Simulation summary

Q: What does HSE06+D3 give for Ag2BeSnTe4 (space group I-42m)?
A: The V/N is 28.6 Å³/atom.

Task: estimate the r²SCAN result for Bi5Ir2O12 (space group C2/m, monoclinic).
Answer: V/N 14.5 Å³/atom

Q: What does r2SCAN+rVV10 give for Hg2Cd3TeSe4 (space group Imm2, orthorhombic)?
A: The V/N is 29.8 Å³/atom.

Q: What does r²SCAN give for BiInTeO6 (space group P321)?
A: The V/N is 13.6 Å³/atom.

Q: What does HSEsol give for Zn2Sn2As3N (space group C2, monoclinic)?
A: The V/N is 21.1 Å³/atom.

Task: estimate the HSE06 result for Nb2MoO8 (space group P1, triclinic).
Answer: V/N 14.0 Å³/atom

Task: estimate the r²SCAN result for La4Cu3Si (space group Pmm2, orthorhombic).
Answer: V/N 25.5 Å³/atom

Task: estimate the r²SCAN result for CaBe2Ge2-type CeNi2As2.
Answer: V/N 16.6 Å³/atom

Q: What does r2SCAN+rVV10 give for LiCeCuTe4 (space group P4/nmm, tetragonal)?
A: The V/N is 26.9 Å³/atom.

Q: What does r2SCAN+rVV10 give for NpRhGa5 (space group P4/mmm)?
A: The V/N is 17.9 Å³/atom.

Task: estimate the r2SCANh result for Zn16Ti7GeO32 (space group C2, monoclinic).
Answer: V/N 10.7 Å³/atom

Q: What does r2SCAN+rVV10 give for Be3As2 (space group Ia-3)?
A: The V/N is 14.8 Å³/atom.

Q: What does r2SCAN+rVV10 give for TiGe8As7Te20 (space group P1)?
A: The V/N is 27.5 Å³/atom.

Q: What does HSE06 give for Bi2O2(SeO4) (space group C2/c, monoclinic)?
A: The V/N is 14.4 Å³/atom.

Q: What does r²SCAN give for Ni3RuSi4 (space group R3)?
A: The V/N is 11.5 Å³/atom.

Experiment gives LiCl (Fm-3m) a volume of 17.00 Å³/atom (diffraction).
Task: estimate the r2SCAN+rVV10 result for wurtzite lithium chloride.
Answer: V/N 20.1 Å³/atom

Task: estimate the r2SCAN+rVV10 result for SmRhBi (space group Pnma, orthorhombic).
Answer: V/N 22.8 Å³/atom

Measurements on Sb2TeSe2 (R3m) find a volume of 28.79 Å³/atom (diffraction).
Q: What does r2SCAN+rVV10 give for Sb2TeSe2 (space group R-3m) (no spin)?
A: The V/N is 29.1 Å³/atom.

Task: estimate the r²SCAN result for Mn9Co7 (space group Pm-3m).
Answer: V/N 11.8 Å³/atom

Q: What does r2SCAN+U give for Zn7Ni8TiO16 (space group R-3m, rhombohedral)?
A: The V/N is 9.6 Å³/atom.

Task: estimate the HSE06 result for K2SO3 (potassium sulfite) (space group P-3m1, trigonal).
Answer: V/N 18.2 Å³/atom

Q: What does r²SCAN give for ScWB3 (space group Cmcm)?
A: The V/N is 9.9 Å³/atom.

Task: estimate the r2SCAN+rVV10 result for Sc6CdTe2 (space group P-62m, hexagonal).
Answer: V/N 22.8 Å³/atom

Task: estimate the r²SCAN result for Hf2NbC3 (space group P-3m1, trigonal).
Answer: V/N 12.0 Å³/atom